First-principles data

When HfV3P2 (I4mm) is calculated with HISS, the theoretical band gap E_g is 0.00 eV.

We ran rVV10 on LaFI₂ (P6₃/mmc, #194) and found that its theoretical band gap E_g is 2.47 eV.

We ran DFT-HSE06 on PtNiCuAl3 (P4mm) and found that its theoretical band gap E_g is 0.00 eV.

We ran DFT-HSE06 on Cs₂LiInCl₆ (P3̄m1, #164) and found that its theoretical band gap E_g is 5.10 eV.

When Sn3HfO8 (C2/m) is calculated with DFT-r2SCAN, the theoretical band gap E_g is 2.71 eV.

We ran AM05 on Pd6Ag3AuSn2 (Cm) and found that its theoretical band gap E_g is 0.00 eV.

We ran DFT-r2SCAN on Sr₆Al₄As₅P₃ (P1, #1) and found that its theoretical band gap E_g is 1.59 eV.

Experimentally, WP (B31, Pnma) has a band gap of 0 eV (a metal, no gap). We ran TPSS on tungsten monophosphide (P6̄m2, #187) and found that its theoretical band gap E_g is 0.00 eV.

We ran LC-ωPBE on RbLaSeTe (R3m, #160) and found that its theoretical band gap E_g is 6.92 eV.

When AlIn₃GeO₈ (Cm, #8) (constrained to the AlGa₃GeO₈ lattice) is calculated with DD-r²SCANH, the theoretical band gap E_g is 4.93 eV.

When TiVMoPt (F4̄3m, #216) is calculated with DFT-HSE06, the theoretical band gap E_g is 0.00 eV.

When WRh₂ (Immm, #71) is calculated with DFT-HSE06, the theoretical band gap E_g is 0.00 eV.

When K2NiF4-type Sr₂MnO₄ ((100) in-plane biaxial strain of +2.4%) is calculated with DFT (LDA) (remark: not the ground state), the theoretical band gap E_g is 0.00 eV.

We ran HSE06+D3(BJ) on PtNiTe₄ (P2/m, #10) and found that its theoretical band gap E_g is 0.00 eV.

Experimentally, BaS3 (P-421m) has an optical gap of 2.6 eV (give or take 0.1, at room temperature, from a Tauc plot of transmittance, on a polycrystalline film). We ran DFT-r2SCAN on barium trisulfide (Aea2, #41) (-2.4% uniaxial deformation along [010]) and found that its theoretical band gap E_g is 1.41 eV.

We ran HSEsol on CuAu₂In (P4/mmm, #123) and found that its theoretical band gap E_g is 0.00 eV.